## MnAu$_{2}$Al [P6$_{3}$/mmc, #194], neutral O interstitial, simulation box of 32 atoms
optB88-vdW results
density of states within about 0.4 eV of the Fermi energy: 0.359 states/eV per atom
DOS spin polarization near E$_{F}$: -11.80 %
largest on-site spin moment: 4.050 Bohr magnetons

## AgSnCl3 [R-3], (10-10) surface, 4.1 Å film
hybrid DFT (HSE06) results
average nearest-neighbor distance: 2.529 Å
distance between the top and bottom atomic planes of the slab: 3.422 Å
shortest interatomic distance: 2.463 Å

## HfNiP [Pnma, #62], vanadium-for-Hf substitution, substituted fraction x = 1/8
DFT (r2SCAN) results
density of states within about 0.4 eV of the Fermi energy: 0.497 states/eV per atom

## Zn$_{3}$PbSe$_{4}$ [Pm$\bar{3}$m, #221]
DFT (r2SCAN) results
remark: doubtful: two programs disagree under PBEsol
extinction coefficient at 589 nm: 2.112

## Pd$_{2}$NiTe$_{6}$ (10$\bar{1}$0) [P$\bar{3}$1m, #162], slab thickness = 17.9 Å
SOGGA results
density of states within about 0.2 eV of the Fermi energy: 0.498 states/eV per atom

## disodium cyanamide (0 1 0) [C2/m, #12], slab thickness = 14.8 Å
MACE-MPA-0 (machine-learned potential) results
surface energy σ: 0.38 J m⁻²

## ordered Zn$_{0.8}$Hg$_{0.2}$Se$_{0.2}$Te$_{0.8}$ [Cm, #8]
r2SCAN0 results
calculated VBM–CBM gap: 1.68 eV

## SrWGaO$_{5}$ [C2/c, #15]
rMS-RPBEl results
density of states within about 0.4 eV of the Fermi energy: 0.339 states/eV per atom

## ordered InP$_{0.5}$As$_{0.25}$Sb$_{0.25}$ [Amm2, #38]
DFT (r2SCAN) results
unit cell dimension a: 4.326 Å
lattice constant b: 8.657 Å
lattice parameter c: 24.44 Å

## CdClI [P2$_{1}$/m, #11]
r2SCAN+D3(BJ)+SOC results
E$_{f}$: -1.16 eV/atom

## NbRu$_{3}$Co$_{2}$Al$_{4}$ (1 1 0) [P4mm, #99], slab thickness = 8.5 Å
HISS results
remark: doubtful: it includes the strain energy of another functional's geometry
surface energy σ: 2.48 J m⁻²

## perovskite calcium titanate [Pnma, #62], Cu-for-Ca substitution, substituted fraction x = 1/8
GW (G0W0@r2SCAN) results
calculated gap between the highest occupied and lowest unoccupied levels: 2.981 eV

## wurtzite-stannite copper zinc silicon selenide, As-for-Si substitution, substituted fraction x = 1/4
DFT (r2SCAN) results
total magnetic moment per cell: 0.945 Bohr magnetons
largest on-site spin moment: 0.103 Bohr magnetons

## KGeNO [Pca21], (100) surface, 5.7 Å film
DFT (r2SCAN) results
E$_{vac}$ − E$_{VBM}$: 4.34 eV

## MgInBr3 [Pnma], (010) surface, 7.8 Å film
AM05 results
electron affinity χ: 2.68 eV

## ZnBi$_{2}$F$_{12}$, two-dimensional crystal
HISS results
electron affinity χ: 7.18 eV

## RbScCr$_{2}$O$_{8}$ [C2/m, #12], F-for-O substitution (site 1 of 3), substituted fraction x = 1/24
PBE0 results
calculated gap between the highest occupied and lowest unoccupied levels: 3.383 eV
total magnetic moment per cell: 1 Bohr magnetons
largest on-site spin moment: 0.803 Bohr magnetons

## Cd$_{2}$OSe (1 0 0) [Pnma, #62], slab thickness = 12.0 Å
PBEsol+D3 results
E$_{vac}$ − E$_{VBM}$: 5.07 eV

## wurtzite InAs [P63mc], Nb substituting for In, 1 in 18
hybrid DFT (HSE06) results
remark: doubtful
calculated largest gap near E$_{F}$: 0.316 eV
total magnetic moment per cell: 2 Bohr magnetons
observed: InAs (wurtzite, P63mc): band gap = 0.44 eV (nanostructure, 300 K, polarized photocurrent spectroscopy)

## ordered Ge$_{0.125}$Si$_{0.875}$ [R3m, #160], In-for-Si substitution (site 12 of 14), substituted fraction x = 1/42
hybrid DFT (HSE06) results
remark: doubtful
substitution energy: 1.45 eV

## PbCd$_{2}$STe$_{2}$ (11$\bar{2}$0) [P3m1, #156], slab thickness = 7.0 Å
sX-LDA results
calculated VBM–CBM gap: 1.85 eV

## CaZnAsCl [R$\bar{3}$m, #166], two-dimensional crystal, 2-layer slab
r2SCAN+D3(BJ) results
orientationally averaged effective hole mass (harmonic average): 0.233 mₑ

## TlMo$_{2}$O$_{2}$Cl$_{7}$ [Pmmn, #59], neutral missing Cl atom (site 1 of 3), 24 atoms per supercell, pure elements as reference
r2SCAN+rVV10 results
formation energy: 2.56 eV

## Ge7C [Imm2], neutral C-on-Ge antisite (site 2 of 7), 32-atom cell
DFT (r2SCAN) results
avg. 1NN radial relaxation around the defect (+ outward, − inward): -0.287 Å
maximum atomic displacement in the host lattice: 0.355 Å